Calculated properties

magnesium aluminum bismuth oxide Mg2AlBiO6 (space group R3) by HSE06 hybrid DFT → computed band gap 3.1 eV
cesium rubidium telluride CsRbTe (space group P4/nmm), ε_biax = +3% in the (001) plane, all other strains zero by DFT (PBEsol) (remark: without LO-TO splitting) → top optical phonon 75 cm⁻¹
ordered Al0.75Ga0.25N (space group P-43m) by DFT (PBEsol) → longitudinal speed of sound in a polycrystal 9.381 km/s, transverse speed of sound in a polycrystal 5.371 km/s, elastic Debye temperature 806.3 K
ordered Ba0.2Sr0.6Ca0.2O (space group Cm) by r2SCAN meta-GGA → mean electronic relative permittivity 3.626, long-wavelength refractive index (mean over directions) 1.904
ordered Mg0.5Zn0.5Se (space group P-4m2) by PET-OMat-S (machine-learned potential) → volume 25 Å³ per atom
europium manganese antimonide EuMn2Sb2 (space group P3m1) by DFT (PBEsol) → lowest optical phonon at the zone centre (negative if imaginary) 68.12 cm⁻¹
Li2MgSiTe4 (space group I-42m), uniaxial [100] strain of +1% by DFT (PBEsol) → static permittivity 9
intermetallic ZrPd3Au2 (space group Cmmm), (001) in-plane biaxial strain of +2% by MACE-MPA-0 (machine-learned potential) → lowest optical phonon at the zone centre (negative if imaginary) 67.06 cm⁻¹
intermetallic MgPd5 (space group Cmmm), (001) in-plane biaxial strain of -1.2% by r2SCAN+SOC → volume 15 Å³ per atom
RbKAuP (space group P21/m) by PBEsol+D3(BJ) → volume 27 Å³ per atom
intermetallic CrPd3 (space group Pm-3m), same cell size and shape as CrRh3 by rSCAN → density of states within about 0.2 eV of the Fermi level 1.259 states/eV per atom, mean Fermi velocity 2.759 10⁵ m/s, spin polarisation near the Fermi level 52.22 %, largest spin moment on one atom 3.215 μB
intermetallic Ti2CuSn (space group P4/mmm) by HSE12s → elastic constant C13 108.4 GPa, elastic constant C33 177.6 GPa, elastic constant C44 97.38 GPa, Poisson's ratio (Hill average) 0.303, longitudinal speed of sound in a polycrystal 5.242 km/s, transverse speed of sound in a polycrystal 2.786 km/s
bismuth oxide BiO2 (space group C2/c) by DFT (PBEsol) → computed smallest direct gap 1.311 eV [observed: band gap = 2.0 eV (powder)]
intermetallic ZrRhPdCu (space group Pmmm) by rev-vdW-DF2 → density of states within about 0.2 eV of the Fermi level 0.197 states/eV per atom, mean Fermi velocity 4.253 10⁵ m/s
AlAsGaN (space group P3m1) by DFT (PBEsol) (remark: without LO-TO splitting) → top optical phonon 686 cm⁻¹
intermetallic MgTiPtIr (space group F-43m) by r2SCAN meta-GGA → density of states within about 0.2 eV of the Fermi level 0.635 states/eV per atom, mean Fermi velocity 4.481 10⁵ m/s, Drude plasma energy (mean over directions) 5.029 eV, resistivity times mean free path, ρλ (mean over directions) 9.740 10⁻¹⁶ Ω m²
rhodium copper telluride RhCuTe4 (space group P2/m), at a pressure of 8 GPa by HSE06 hybrid DFT (remark: without LO-TO splitting) → top optical phonon 246 cm⁻¹
In3P3S3Tl2 (space group Pm) by r2SCAN+SOC → volume 27 Å³ per atom
SrCaAuSb (space group F-43m), +1.5% uniaxial strain along [100], other dimensions held by HSE06 hybrid DFT → lowest optical phonon at the zone centre (negative if imaginary) 41.48 cm⁻¹
LiTaSe3 (space group R3c) by MACE-MPA-0 (machine-learned potential) → volume 22 Å³ per atom
ordered CdS0.25Te0.625Se0.125 (space group P1) by r2SCAN meta-GGA → hole mass (harmonic mean over directions) 0.295 m_e, highest zone-centre vibration of the computed cell 260.0 cm⁻¹, energy of mixing from Cd4SSe3 and Cd4STe3 in the Pmn21 structure 3.127 meV/atom
ordered MgSe0.25Te0.75 (space group I-42m), (001) in-plane biaxial strain of -0.8% by r2SCAN+D4 → computed band gap 2.9 eV
intermetallic OsCu5 (space group Cmmm) by DFT-LDA (remark: doubtful: it includes the strain energy of another functional's geometry) → energy of formation 0.3 eV per atom
CsCl-type RhIn (space group Pm-3m), -1% biaxial strain in the (001) plane by BEEF-vdW → density of states within about 0.2 eV of the Fermi level 0.506 states/eV per atom, mean Fermi velocity 4.662 10⁵ m/s, energy relative to the unstrained cell -1.774 meV/atom, mean in-plane stress, positive in tension 0.797 GPa